Calculated properties

Task: estimate the HSE06 result for Al5As3InP3 [P3m1, trigonal].
Answer: calculated electronic band gap 1.29 eV

Task: estimate the mBJ result for HRbS [Cmcm, orthorhombic] (with the lattice vectors of KHS).
Answer: calculated electronic band gap 5.28 eV

Task: estimate the HSE06 result for ScNi3B2 [P6/mmm].
Answer: atomic volume 10.3 Å3/atom

Q: What does LDA give for A15 Ta3Au [Pm-3n]?
A: The atomic volume is 16.9 Å3/atom.
Experiment gives it a volume of 17.78 Å³/atom (diffraction).